DFT results

compound, symmetry, system, theory, remark, result, expt.
molybdenum tungsten oxide (MoWO4), "P-421m, #113", -, DFT (PBEsol), -, volume 11.0 Å³/atom, -
B2 GaRh, "Pm-3m, #221", -, HISS, without LO-TO splitting, top optical phonon 194 cm-1, -
TlYSSe, "P-6m2, #187", "uniaxial ε_[0001] = -3.6%, ε⊥ = 0", hybrid DFT (HSE06), -, "calculated smallest direct gap 2.884 eV; energy relative to the unstrained cell 9.387 meV/atom; uniaxial stress, positive in tension -3.098 GPa", -
NiTeSe4, P-1, -, hybrid DFT (HSE06), -, calculated band gap 0.00 eV, -
NaMgBN2, I-4m2, -, OFR2, -, volume 14.7 Å³/atom, -
hafnium tantalum niobium carbide (Hf4TaNbC6), "C2/m, #12", -, SOGGA11, -, volume 12.2 Å³/atom, -
Re3Ga, Fm-3m, -, DFT (PBEsol), -, bulk modulus 323 GPa, -
lanthanum thallium selenide (LaTlSe2), "P63/mmc, #194", -, PET-OMAD-S (machine-learned potential), -, shear modulus (Hill average) 9.73 GPa; Young's modulus (Hill average) 26.78 GPa; elastic constant C11 50.39 GPa; elastic constant C12 41.65 GPa; elastic constant C13 26.78 GPa; elastic constant C33 41.83 GPa, -
Ba2TiS2Te2, I4/mmm, -, DFT (r2SCAN), -, energy of formation -1.87 eV/atom, -
Pt-Rh compound PtRh2, "P-3m1, #164", using the PtPd2 cell parameters, r2SCAN+rVV10, -, density of states within about 0.2 eV of the Fermi level 1.661 states/eV per atom; mean Fermi velocity 3.835 10⁵ m/s, -
Sn2AgCuN2O2, "Pm, #6", -, DFT (PBEsol), without LO-TO splitting, top optical phonon 743 cm-1, -
CdMg2Se2Te, "Cmc21, #36", under uniaxial strain of -3% in the [100] direction, DFT (r2SCAN), without LO-TO splitting, top optical phonon 292 cm-1, -
GeSb2S4, "R-3m, #166", -3% isotropic strain within the (0001) plane, r2SCAN+rVV10, -, strain normal to the (0001) plane 2.666 %, -
magnesium titanium fluoride (MgTiF6), "Fm-3m, #225", -, DFT (LDA), -, bulk modulus 95 GPa, -
Si2GeC, Cm, -, DFT (r2SCAN), -, density of states within about 0.4 eV of the Fermi level 0.047 states/eV per atom; highest zone-centre vibration of the computed cell 801.3 cm⁻¹, -
SnIn2Cl2Br2, "C2/m, #12", -, rVV10, without LO-TO splitting, top optical phonon 199 cm-1, -
Ac4N2Se3, "C2/m, #12", -, DFT (PBEsol), doubtful, static permittivity 21.3, -
Ga3PtPd2Zr3Li3, "Imm2, #44", -, PET-OMat-S+D3(BJ) (machine-learned potential), -, shear modulus (Hill average) 64.66 GPa; Young's modulus (Hill average) 166.3 GPa; highest zone-centre vibration of the computed cell 417.7 cm⁻¹; energy of mixing from LiZrPtGa and LiZrPdGa in the F-43m structure -0.264 meV/atom; Poisson's ratio (Hill average) 0.286; longitudinal speed of sound in a polycrystal 5.116 km/s, -
Mg-Ti-Ir-Ga compound MgTiIrGa, "F-43m, #216", -, DFT (r2SCAN), without LO-TO splitting, top optical phonon 341 cm-1, -
PdSe6Br2, "P-1, #2", -, optB88-vdW, -, energy of formation -0.21 eV/atom, -
Y-Sc-Zn compound Y2ScZn, "P4mm, #99", -, DFT (PBEsol), -, elastic Debye temperature 282.5 K, -
AuSn, Fddd, -, DFT (r2SCAN), -, density of states within about 0.2 eV of the Fermi level 0.470 states/eV per atom; energy relative to the P63/mmc structure 36.87 meV/atom, -
GeSb3, "R-3m, #166", -, hybrid DFT (HSE06), without LO-TO splitting, top optical phonon 169 cm-1, -
magnesium gadolinium oxide (MgGd3O), "Pm-3m, #221", -, DFT (PBEsol), not the ground state, density of states within about 0.2 eV of the Fermi level 0.989 states/eV per atom; spin polarisation near the Fermi level -41.93 %; shear modulus (Hill average) 41.79 GPa; Young's modulus (Hill average) 104.0 GPa; elastic constant C11 120.7 GPa; elastic constant C12 41.47 GPa, -
Cd3PFI2, Pm, -, DFT (r2SCAN), doubtful: this method may have relaxed the cell to another structure than the given one, static permittivity 10.7, -
HfThCl8, I-4m2, -, PET-MAD-S 1.6 (machine-learned potential), without LO-TO splitting, top optical phonon 351 cm-1, -
beryllium selenide (BeSe), "P4/nmm, #129", under uniaxial strain of -1% in the [100] direction, HSE06+D3, without LO-TO splitting, top optical phonon 639 cm-1, "BeSe (F-43m): highest zone-centre phonon 501 cm⁻¹ (film, Raman scattering)"
TeO3, "R-3c, #167", +1.2% isotropic strain within the (0001) plane, PET-OMat-S (machine-learned potential), -, "energy relative to the unstrained cell 1.423 meV/atom; mean in-plane stress, positive in tension 1.555 GPa", -
AgYBaSSe2, "Cmcm, #63", -, DFT (PBEsol), -, mean electron mass 0.60 m_e, -
Hf-Pd-Au-Ga compound HfPdAuGa, "F-43m, #216", -, MACE-MPA-0 (machine-learned potential), -, lowest optical phonon at the zone centre (negative if imaginary) 83.20 cm⁻¹, -
SrSbBiO6, "P312, #149", under uniaxial strain of -3% in the [11-20] direction, DFT (PBEsol), -, static permittivity 10.6, -
scandium manganese silicide (ScMn2Si2), "I4/mmm, #139", -, DFT (PBEsol), -, bulk modulus 153 GPa, -